Calculated properties

L12 TiPd3 in Pm-3m | WC+SOC | DOS within ~0.2 eV of E_F: 0.615 states/eV per atom | mean magnitude of the group velocity on the Fermi surface: 1.954 10⁵ m/s
La3Ga5SnO14 in P321, -1% biaxial strain in the (0001) plane | GGA-PBEsol | energy difference ΔE with respect to the unstrained lattice: 1.900 meV/atom | mean in-plane normal stress in the tension-positive convention: -2.100 GPa
W3TiS6Te2 in Imm2 | r²SCAN+D3(BJ) | E_form: -0.84 eV per atom
Ca3Y in Cmmm, at 2 gigapascals | WC | DOS within ~0.2 eV of E_F: 1.736 states/eV per atom | mean magnitude of the group velocity on the Fermi surface: 1.447 10⁵ m/s
Rb in I4_1/amd | DFT-LDA | mean atomic volume: 81.7 Å³ per atom; vs lab value: Rb (Im-3m): volume = 87.10 Å³/atom (5 K, diffraction)
C2H4N2Se2 in P21/c | r²SCAN+D3(BJ) | average electron effective mass: 1.12 mₑ
KIn6 in Pm-3m | HSE | DOS within ~0.2 eV of E_F: 0.390 states/eV per atom | elastic modulus C11: 51.91 GPa | elastic modulus C12: 6.42 GPa | elastic modulus C44: -1.05 GPa
CH3N3O2Se in P-1, using the CH3N3O2S cell parameters | HSE06+D3 | average electron effective mass: 3.38 mₑ
Al7PAs6 in R3m | GGA-PBEsol | hole effective mass (harmonic mean over directions): 0.259 mₑ
CuAuSn6 in R-3 | GGA-PBEsol | bulk modulus B: 66 GPa
Lu2C2N4O in C2/c | MACE-MPA-0 (machine-learned potential) (remark: without LO-TO splitting) | highest Γ-point phonon frequency: 2046 cm⁻¹
ordered Sr0.5Ca0.5S2 in C2/m | HSE | calculated energy band gap: 1.46 eV